First-principles data

Task: estimate the PBE+D4 result for Cd2Hg2SeSTe2 (Pmm2, orthorhombic) ((010) plane strained biaxially by -0.75%).
Answer: energy relative to the unstrained structure 0.767 meV/atom and average in-plane stress (tensile positive) -0.506 GPa

Task: estimate the r2SCAN result for Ru3Cu4Al3 (Pm, monoclinic) (at a pressure of 2.5 GPa).
Answer: lattice parameter a 4.891 Å, cell length b 4.126 Å, c 6.471 Å, density ρ 8.363 g/cc, nearest-neighbor distance averaged over all atoms 2.479 Å and d_min(Cu–first shell) 2.433 Å

Q: What does PBEsol give for TiTaAl6 (C2/m)?
A: The ΔH_f is -0.37 eV per atom.

Task: estimate the HSE06@PBE result for MgCdSSe (R3m, rhombohedral) (+2.25% strain applied along the [11-20] axis).
Answer: calculated lowest direct band-gap energy E_dir 2.525 eV

Task: estimate the PET-OMAD-S (machine-learned potential) result for ordered Al0.25Ga0.75N (P3m1, trigonal) (-1.5% strain applied along the [11-20] axis).
Answer: V/N 11.1 A^3/atom

Q: What does PBEsol give for CuTaO3 (R-3c, rhombohedral) (remark: doubtful)?
A: The hole conductivity effective mass (directional harmonic mean) is 3.462 m₀.

Q: What does MACE-MPA-0 (machine-learned potential) give for TiPt7Si8 (Pm)?
A: The Hill-averaged shear modulus G_H is 63.50 GPa, the E_Hill is 170.4 GPa, the Poisson's ratio (Voigt–Reuss–Hill average) is 0.342, the longitudinal wave speed c_L in a polycrystal is 4.863 km s⁻¹, the v_t (polycrystal) is 2.385 km s⁻¹ and the Debye temperature from elastic constants is 321.7 K.

Task: estimate the PBE result for MgCdSe2 (R3m).
Answer: density ρ 4.338 g/cc, nearest-neighbor distance averaged over all atoms 2.617 Å, lattice parameter a 4.310 Å, c 21.03 Å and mean distance d_avg of the 4 nearest atoms from the Se site 2.637 Å

Task: estimate the rev-vdW-DF2 result for MoReSe4 (Cm, monoclinic).
Answer: V/N 20.3 A^3/atom

Q: What does LDA give for CdZnSeTe (R3m, rhombohedral)?
A: The DOS near E_F (about ±0.2 eV) is 0.355 states/eV per atom and the average band velocity magnitude at E_F is 5.387 10⁵ m/s.

Q: What does optB86b-vdW give for cubic BaTiO3?
A: The electron band mass is 0.57 m₀.
In the lab, BaTiO3 (phase not stated) shows an electron mass of 10 m_e (smallest effective mass, slightly oxygen-deficient).

Q: What does HSE06@PBE give for ordered Ge0.875Si0.125 (P3m1, trigonal)?
A: The calculated bandgap is 0.64 eV.

Task: estimate the PW91 result for a sheet of CdPb5O6 (+1% uniaxial strain in its plane, at right angles to a shortest lattice vector, other dimensions held).
Answer: ionization potential 4.59 eV

Q: What does PBE give for fcc Mo?
A: The DOS near E_F (about ±0.2 eV) is 1.288 states/eV per atom, the average band velocity magnitude at E_F is 5.291 10⁵ m/s and the energy relative to bcc is 420.6 meV/atom.

Task: estimate the r2SCAN result for Ta2Zr4CN5 (P3m1, trigonal) (in the Ta2Mo4CN5 lattice).
Answer: DOS near E_F (about ±0.4 eV) 0.408 states/eV per atom

Task: estimate the BLYP result for SrMn2As2 (P-3m1, trigonal) ((0001) plane strained biaxially by -1.6%).
Answer: total magnetic moment per atom 0.00 Bohr magnetons per atom

Q: What does PBEsol give for LiCdAuSn (F-43m, cubic)?
A: The V/N is 18.8 A^3/atom.

Task: estimate the HSE03 result for GaAl3N4 (Cm).
Answer: calculated lowest direct band-gap energy E_dir 4.664 eV
Experiment gives Al0.75Ga0.25N (alloy, wurtzite, P63mc) a band gap of 5.25 eV (film, 300 K, deep-UV photoluminescence).

Q: What does PET-MAD-S 1.6 (machine-learned potential) give for BiSb (Fm-3m, cubic)?
A: The ΔH_f is 0.05 eV per atom.

Task: estimate the mBJ result for HfGe3O8 (C2/m, monoclinic) (in the TiGe3O8 lattice).
Answer: electron band mass 0.39 m₀

Q: What does PBEsol give for Mn2Mo (P6_3/mmc, hexagonal)?
A: The DOS near E_F (about ±0.4 eV) is 1.258 states/eV per atom.

Q: What does PBEsol give for MgZnSn2O6 (R3) (at 6 GPa)?
A: The hole conductivity effective mass (directional harmonic mean) is 1.937 m₀.

Q: What does MACE-MPA-0 (machine-learned potential) give for ZnGeO3 (C2/m, monoclinic)?
A: The Hill-averaged shear modulus G_H is 46.56 GPa, the E_Hill is 125.4 GPa, the Poisson's ratio (Voigt–Reuss–Hill average) is 0.347, the longitudinal wave speed c_L in a polycrystal is 5.959 km s⁻¹, the v_t (polycrystal) is 2.887 km s⁻¹ and the Debye temperature from elastic constants is 433.6 K.

Q: What does revPBE give for Sn3Ge2C (P3m1, trigonal)?
A: The V/N is 24.6 A^3/atom.